Calculated properties

Compound  Space group  Case  Theory  Remark  Result  observed
Li3MnPt4Sn4  P-43m  -  r²SCAN+rVV10  not the ground state  density of states within about 0.4 eV of the Fermi energy 0.467 states/eV per atom; spin polarization P close to the Fermi level -8.13 %; maximum site-projected spin moment 4.138 μB; mixing enthalpy with respect to F-43m LiPtSn and F-43m MnPtSn 1.756 meV/atom  -
SrCaPdNiAs4  P1  -  HSE06  -  density of states within about 0.4 eV of the Fermi energy 0.291 states/eV per atom  -
C40 TaSi2  -  Li(Si), 16.7% Li substitution  MGGAC  -  density of states within about 0.4 eV of the Fermi energy 0.435 states/eV per atom  -
Ca2Cu7Al3  P2/m  Hg(Al) (next to 2 Al and 6 Cu), site fraction 1/6  HSE12  -  density of states within about 0.4 eV of the Fermi energy 0.335 states/eV per atom  -
ordered PtS1.5Se0.5  P3m1  Se(S)^0 (site 3 of 6), 36 atoms/cell  rVV10  -  density of states within about 0.4 eV of the Fermi energy 0.196 states/eV per atom  -
TaNb2Al  P4/mmm  (110) face, 9.5 Å thick film  r²SCAN+SOC  -  density of states within about 0.2 eV of the Fermi energy 0.868 states/eV per atom  -
Y3RhAl3Sn2  P-62m  (10-10) surface, 18.6 Å film  r²SCAN+SOC  doubtful: it includes the strain energy of another functional's geometry  surface energy γ 1.05 J m⁻²  -
Rh6Bi3Te8Se  P1  large pair separation  PBEsol  -  computed energy gap between occupied and unoccupied states 0.000 eV  -
Mg2V3O8  C2/m  (100) face, 14.6 Å thick film  r2SCAN  -  net magnetization 0.18 μ_B/atom  -
Ti3Pt4Si4  C2/m  Ga(Si) (next to 6 Pt and 3 Ti), site fraction 1/12  r2SCAN  -  a 7.831 Å; lattice parameter b 12.66 Å; length of lattice vector c 3.893 Å; mean dopant–neighbour distance over the 9 closest atoms 2.638 Å; lattice volume change on a per-atom basis 0.568 %  -
stannite-type Cu2HgSnS4  -  Ge(Hg), site fraction 1/4  HISS  -  computed widest DOS gap near the Fermi level EF 0.896 eV; computed energy gap between occupied and unoccupied states 0.896 eV  undoped Cu2HgSnS4 (I-42m): optical gap = 0.9 eV (at an unstated temperature)
Hg2Zn3Se5  Imm2  (100) surface, 8.2 Å film  SCAN+rVV10  -  E_vac − E_VBM 5.80 eV  -
Sr2CaO3  P-3m1  Ba(Sr), site fraction 1/8  r2SCAN  -  energy of substitution 0.84 eV  -
CsMnBiCl6  P312  Cl(i)^0, 27 atoms/cell  r2SCAN  -  net magnetic moment of the simulation cell (spin only) 14 μB; maximum site-projected spin moment 4.560 μB  -
TaS2H  R3m  sheet, 1 layer  r²SCAN+D3(BJ)  -  electron affinity (EA) 4.04 eV  -
Y5Bi4Se  I4/m  (100) face, 19.4 Å thick film  HISS  doubtful: it includes the strain energy of another functional's geometry  surface energy γ 0.77 J m⁻²  -